Benchmark for Nb4As3 (Cmcm)

Volume. Calculations give 17.06 Å³/atom with DFT (PBEsol), 17.51 Å³/atom with DFT (r2SCAN) and 17.37 Å³/atom with r2SCAN+rVV10. Measurements give 17.33 Å³/atom (diffraction).